Computed values

According to PBE, rhombohedral Ni3S2 has a V/N of 13.5 Å3/atom. When it is measured, the volume is 13.60 Å³/atom (diffraction). At the r2SCAN level, NiZnAl4 in I422 shows a V/N of 14.5 Å3/atom. According to PBE+D3(BJ), monoclinic Bi2Sb2S3Te3 in Cm, no. 8 has a V/N of 28.3 Å3/atom. At the PBEsol level, trigonal TiMo3CN3 in P3m1, no. 156 shows a V/N of 9.9 Å3/atom. At the PBE+D3(BJ) level, rock-salt MgS shows a V/N of 17.1 Å3/atom. In experiments on it, the volume is 17.61 Å³/atom (diffraction). At the r2SCAN level, orthorhombic In2Ga2P3As in Cmm2, no. 35 shows a V/N of 23.5 Å3/atom. At the PBE level, GeSi3C3Sn in Pm shows a V/N of 14.3 Å3/atom. According to PBE, rhombohedral Pb2SSe in R-3m, no. 166 has a V/N of 28.5 Å3/atom.